Simulation summary

compound; symmetry; case; method; result; observed
GeSi4C4Sn; I-4, #82; -; TASK; computed smallest direct gap 1.715 eV; -
C7H5IO2; P21, #4; at 3 GPa; DD-r²SCANH; computed smallest direct gap 3.413 eV; -
Zr5SSe9; P3m1, #156; -3% biaxial strain in the (0001) plane; HSE06+D3; "computed smallest direct gap 1.543 eV; elastic strain energy 21.04 meV per atom; half-trace of the in-plane stress tensor (compression negative) -4.633 GPa"; -
SnAlAgTe4; I-4, #82; -; MS2; computed smallest direct gap 1.114 eV; -
Pb2CaTe3; Immm, #71; on the lattice of CaSn2Te3; DD-RSH-CAM; computed smallest direct gap 1.660 eV; -
InGeTe3; P-31m, #162; -0.5% biaxial strain in the (0001) plane; TASK; computed smallest direct gap 1.356 eV; -
C12H12N2Te2; P-1, #2; +1.2% uniaxial strain along [001]; DD-RSH-CAM; computed smallest direct gap 3.134 eV; -
SbAlO3; Cm; on the lattice of SbGaO3; DSH; "computed smallest direct gap 5.030 eV; median of the optical transition energies 9.241 eV"; -
Cd2PbTe3; P3m1, #156; -; PBEsol0; computed smallest direct gap 2.293 eV; -
AgSrAs; Immm, #71; -; HSE06; "computed smallest direct gap 0.647 eV; arithmetic mean of the Voigt and Reuss shear moduli 29.74 GPa; Hill-averaged Young's modulus 74.26 GPa; ΔE relative to P-6m2 110.8 meV per atom; νH 0.249; vL (polycrystal) 3.890 km s⁻¹"; -
W2S3Se; R3m, #160; R3m order with 20% unlike pairs; HSE06+D3(BJ); computed smallest direct gap 1.447 eV; -
Al4BAs5; I-4m2, #119; -; r²SCANh; computed smallest direct gap 1.705 eV; -
Bi2OTe2; P4/nmm, #129; at 2 GPa; HSE06+D3(BJ); computed smallest direct gap 1.113 eV; -
Pb2SiTeSe3; P21/m, #11; -; HSE06; computed smallest direct gap 1.632 eV; -
TiCu2MgS4; I-4, #82; -; HSE06; computed smallest direct gap 2.534 eV; -
GaInP2; P3m1, #156; +1.5% biaxial strain in the (0001) plane; HSE06; "computed smallest direct gap 1.135 eV; directional harmonic mean hole mass ⟨1/mh*⟩⁻¹ 0.269 mₑ"; unstrained Ga0.5In0.5P (alloy, F-43m): band gap = 1.98 eV
AlLaO3; Imma, #74; -; HSE12; computed smallest direct gap 5.724 eV; AlLaO3 (R-3c): band gap = 5.6 eV (single crystal, optical measurement)
La2MgSiO6; R-3, #148; -3.6% biaxial strain in the (0001) plane; PBEsol0; computed smallest direct gap 5.779 eV; -
C16H10ZnN4O2; P-1, #2; at 2 GPa; HSE06+D3; computed smallest direct gap 3.329 eV; -
C26H18Se2; P-1, #2; at 4 GPa; HSE06+D3; computed smallest direct gap 2.514 eV; -
ScSb3S3Te3; Pm, #6; -; GW (G0W0@r²SCAN); computed smallest direct gap 0.973 eV; -
Na2PdSe2; Cmc21; -; r²SCAN; computed smallest direct gap 1.408 eV; -
WSe2; P-6m2, #187; -; HSEsol; computed smallest direct gap 1.932 eV; WSe2 (2H, P63/mmc): smallest direct gap = 1.71 eV (77 K, A exciton transition energy, exciton binding not added)
CdLi2Te2; P21/m, #11; at 0.5 GPa; evGW@r²SCAN; computed smallest direct gap 1.914 eV; -